Computed values

PBEsol predicts that Ba3CoN3 [P63/m] has a density of 5.78 g/cm³ and a states at Fermi level of 0.58 per eV per atom.
HSE06 predicts that monoclinic NaCaLa2Sb3 [Cc, no. 9] has a calculated least direct gap of 0.80 eV.
r2SCAN gives tetragonal LiInF4 [I41/a, no. 88] a volume of 10.9 Å³ per atom. In the lab, LiInF4 (Pbcn) shows a volume of 11.54 Å³/atom (diffraction).
r2SCAN+rVV10 predicts that Ba3TaTe5 [P-62m] has a largest atomic moment of 0.48 μB, a magnetisation of 0.04 T, a size of the spin polarisation at Fermi level of 34 % and a lead of parallel spins over the best other order of 66 meV per magnetic atom.